Computed values

NbIr2Co [Cmcm] / PET-OMat-S (machine-learned potential) / compression modulus: 268 GPa
LaCo2B2 [I4/mmm], +3% strain applied along the [001] axis / r2SCAN meta-GGA / calculated band gap Eg: 0.00 eV; vs measured: unstrained LaCo2B2 (I4/mmm): band gap = 0 eV (metallic, no gap)